First-principles data

Compound & Space group & System & lab value & Functional & Result \\
\hline
Nb$_{5}$N$_{6}$ & P6$_{3}$/mcm & - & a = 5.193, c = 10.38 Å (diffraction) & DFT (LDA) & lattice parameter a 5.154 angstrom; length of lattice vector c 10.26 angstrom; volumetric mass density 7.715 g/cm^3; mean nearest-neighbour distance 2.129 angstrom; distance from niobium to the closest atom in its first coordination shell 2.119 angstrom; longest Nb–X distance (X = first-shell neighbor) 2.170 angstrom \\
Sr2Ca2Fe4Ge3 & Cmcm & - & - & DFT-PBE & lattice parameter a 4.314 angstrom; lattice constant b 10.95 angstrom; length of lattice vector c 20.18 angstrom \\
RuPt4 & I4/mmm & -1.5% biaxial strain in the (001) plane & - & DFT-PBE & lattice parameter a 2.726 angstrom; length of lattice vector c 20.22 angstrom; volumetric mass density 19.48 g/cm^3; mean nearest-neighbour distance 2.716 angstrom; distance from platinum to the closest atom in its first coordination shell 2.710 angstrom; longest Pt–X distance (X = first-shell neighbor) 2.853 angstrom \\
Cd2CoBiO6 & Cmc21 & - & - & PBE+U & lattice parameter a 9.074 angstrom; lattice constant b 10.94 angstrom; length of lattice vector c 5.463 angstrom \\